Calculated properties

Cs2PbF6 (cesium lead fluoride) [Fm-3m, cubic] was studied in HSEsol, where its atomic volume equals 21.8 Å³ per atom. Experimentally, SrP2O6 (P21/c) has a volume of 13.76 Å³/atom (diffraction). SrP2O6 [Fdd2, orthorhombic] was studied in r²SCAN, where its atomic volume equals 14.8 Å³ per atom. Within r²SCAN, the K-Pt-In compound K2Pt2In [Immm, orthorhombic] is found to have an atomic volume of 26.5 Å³ per atom. Within r²SCAN, RbKLuTaO5 [P4/nmm] is found to have an atomic volume of 16.0 Å³ per atom. Within r2SCAN+rVV10, CuF [F-43m] is found to have an atomic volume of 13.4 Å³ per atom. Within GGA-PBE, CoPS [P2_13, cubic] is found to have an atomic volume of 13.2 Å³ per atom. BiCmBr6 [R3, rhombohedral] was studied in HSE06+D3, where its atomic volume equals 33.5 Å³ per atom. Eu-123 (Cu3EuBa2O7) was studied in r²SCAN, where its atomic volume equals 13.4 Å³ per atom. Within r²SCAN, Ni2K3Cl2F5 [I4/mmm, tetragonal] is found to have an atomic volume of 16.2 Å³ per atom. Experiment gives SrPdTl2 (Cmcm) a volume of 25.20 Å³/atom (273 K, diffraction). Within r2SCAN+rVV10, the Sr-Pd-Tl compound SrPdTl2 [Cmcm, orthorhombic] is found to have an atomic volume of 25.2 Å³ per atom. Mo2Mn2O7F2 [P2/m, monoclinic] was studied in r2SCAN+U, where its atomic volume equals 13.9 Å³ per atom. Within r2SCAN+U, V9O10 [P-1] is found to have an atomic volume of 10.3 Å³ per atom. Within r2SCANh, Cs2NbSF5 [I4mm] is found to have an atomic volume of 24.4 Å³ per atom. Within r2SCAN+rVV10, the Ti-Nb-Cu compound Ti2NbCu [P4/mmm, tetragonal] is found to have an atomic volume of 15.7 Å³ per atom. Within r²SCAN, Na3Mn2NiP3 (sodium manganese nickel phosphide) [Pmmn, orthorhombic] is found to have an atomic volume of 17.3 Å³ per atom. Within r²SCAN, CsScMgSb2 (cesium scandium magnesium antimonide) [I-4m2, tetragonal] is found to have an atomic volume of 36.5 Å³ per atom. Within r²SCAN, perovskite YGaO3 [Pnma] (no spin) is found to have an atomic volume of 11.0 Å³ per atom. Na2IrO4 [P-1] was studied in r²SCAN, where its atomic volume equals 13.4 Å³ per atom. Ca2FeNbO6 (calcium iron niobium oxide) [R3, rhombohedral] was studied in r2SCAN+U, where its atomic volume equals 11.9 Å³ per atom. Within HSE06, Ba2MgWN4 (barium magnesium tungsten nitride) [I-4, tetragonal] is found to have an atomic volume of 17.5 Å³ per atom. Experiment gives CaAl2O4 (P21/c) a volume of 12.76 Å³/atom (diffraction). Within r²SCAN, CaAl2O4 (calcium aluminum oxide) [R3m, rhombohedral] is found to have an atomic volume of 19.0 Å³ per atom. In the lab, YC2 (I4/mmm) shows a volume of 13.95 Å³/atom (diffraction). tetragonal YC2 was studied in GGA-PBE, where its atomic volume equals 14.0 Å³ per atom. OsRb2O2Cl4 [I4/mmm, tetragonal] was studied in r2SCAN+rVV10, where its atomic volume equals 24.6 Å³ per atom. Experiment gives Na2TeO3 (P21/c) a volume of 14.67 Å³/atom (diffraction). Na2TeO3 [P2_1, monoclinic] was studied in r²SCAN, where its atomic volume equals 14.7 Å³ per atom. Within GGA-PBE, Cs5HoTe4 (cesium holmium telluride) [P-4m2, tetragonal] is found to have an atomic volume of 61.0 Å³ per atom. Within GGA-PBE, the K-Li-Bi compound K2LiBi [P6_3/mmc, hexagonal] is found to have an atomic volume of 37.1 Å³ per atom. AgCuCl4 (silver copper chloride) [P2_1/c, monoclinic] was studied in rev-vdW-DF2, where its atomic volume equals 21.6 Å³ per atom. Within r2SCAN+rVV10, Rb2Ac2ZnTe5 (rubidium actinium zinc telluride) [C2/m, monoclinic] is found to have an atomic volume of 40.7 Å³ per atom. Within r²SCAN, Ni2HfTe2 [R-3m] is found to have an atomic volume of 22.3 Å³ per atom. Within r²SCAN, AlBeON [Pca2_1, orthorhombic] is found to have an atomic volume of 8.6 Å³ per atom. Within r2SCAN+rVV10, Tl2Cu2SnSe4 (thallium copper tin selenide) [Fmm2, orthorhombic] is found to have an atomic volume of 24.2 Å³ per atom. Co2LiTeO6 [Fdd2, orthorhombic] was studied in r2SCAN+U, where its atomic volume equals 10.7 Å³ per atom.